Simulation summary

WIr [Cmmm]
functional: BEEF-vdW
volume per atom: 15 Å³ per atom
experiment: WIr (Pmma): volume = 14.78 Å³/atom (diffraction)

Ba6NO3F2 [C2/m, no. 12]
functional: GGA-PBEsol
volume per atom: 21 Å³ per atom